DFT results

orthorhombic Sc3La2P4As in Imm2, (010) plane strained biaxially by +2.4% | PBEsol | lowest optical phonon at the zone centre (negative if imaginary) 63.48 cm⁻¹
AlB2P2As in I-4m2, +3% biaxial strain in the (100) plane | r2SCAN | lattice constant c 15.67 Å | density 3.235 g/cm³ | mean distance to the nearest neighbour 2.119 Å | shortest distance from Al to its first shell of neighbours 2.334 Å | longest distance from Al to its first shell of neighbours 2.359 Å | strain normal to the (100) plane -0.941 %
Be2Sn2PAs3 in C2, -1.5% biaxial strain in the (001) plane | PBEsol (remark: without LO-TO splitting) | highest zone-center phonon frequency 590 cm-1
HfRhCuZn in I-4m2 | PBEsol | formation energy -0.43 eV/atom
hexagonal MoTa2N3 in P-62c | OFR2 | formation energy -1.03 eV/atom
orthorhombic AlB3AsSb3 in Pmm2 | HSE06 | theoretical smallest direct gap 1.132 eV
orthorhombic InTi2Hf in Pmmm | PBEsol | formation energy -0.11 eV/atom
trigonal Pb5CdSe3Te3 in P3m1 | PBEsol | elastic constant C11 47.60 GPa | elastic constant C12 48.42 GPa | elastic constant C13 11.64 GPa | elastic constant C33 102.8 GPa | elastic constant C44 9.65 GPa
orthorhombic CaGe in Cmcm | LDA (remark: without LO-TO splitting) | highest zone-center phonon frequency 230 cm-1
Mg2Ge2AsP3 in C2 | r2SCAN | volume 22.6 Å³/atom
Mg3AgCu2 in P-3m1 | PBEsol | lowest optical phonon at the zone centre (negative if imaginary) 79.70 cm⁻¹ | resistivity from phonons at 300 K (in the basal plane) 4.298 μΩ cm | resistivity from phonons at 300 K (along c) 4.448 μΩ cm | electron-phonon coupling constant λ 0.263 | electrons' mean free path at 300 K 21.06 nm
orthorhombic Bi6Cd4O13 in Amm2 | r2SCAN | volume 15.9 Å³/atom
delafossite CuAlO2 in R-3m | rigid-ion Morse (force field) | volume 9.8 Å³/atom; vs experiment: volume 10.04 Å³/atom (diffraction)
cubic AlZr3C in Pm-3m | HSE06 | Poisson's ratio (Hill average) 0.243 | longitudinal speed of sound in a polycrystal 6.878 km/s | transverse speed of sound in a polycrystal 4.008 km/s | elastic Debye temperature 502.8 K
HfZrZnGa in F222 | r2SCAN | volume 18.1 Å³/atom
K4Ba4As3P in P-43m | PBEsol+D3(BJ) | hole mass (harmonic mean over directions) 1.187 m_e
monoclinic SnZnNa2STe3 in Cm | r2SCAN | mean distance from the Na site to its 4 nearest neighbours 2.970 Å
trigonal WMoNaCs3O8 in P3m1, (0001) plane strained biaxially by +0.5% | r2SCAN (remark: without LO-TO splitting) | highest zone-center phonon frequency 939 cm-1
tetragonal AuRhSr2N in P4/mmm | r2SCAN | density of states within about 0.2 eV of the Fermi level 0.408 states/eV per atom | Drude plasma energy (mean over directions) 4.728 eV | Drude plasma energy (in the basal plane) 3.005 eV | Drude plasma energy (along c) 7.000 eV | resistivity times mean free path, ρλ (mean over directions) 15.82 10⁻¹⁶ Ω m² | resistivity times mean free path, ρλ (in the basal plane) 33.48 10⁻¹⁶ Ω m²
cubic Zr3ScN in Pm-3m | HSE06 | density of states within about 0.2 eV of the Fermi level 0.746 states/eV per atom
cubic RhNbSi in F-43m | HSE06 | theoretical band gap 1.16 eV
tetragonal Cu2WTiGe4 in P4mm | r2SCAN-L (remark: doubtful: it includes the strain energy of another functional's geometry) | formation energy -0.03 eV/atom
rhombohedral Sn2Ge2SSe3 in R3m | HSE06 | mean electron effective mass 0.30 m_e
Ga3AlBP5 in R3m, -2.25% uniaxial strain along [11-20] | r2SCAN+SOC | theoretical smallest direct gap 0.894 eV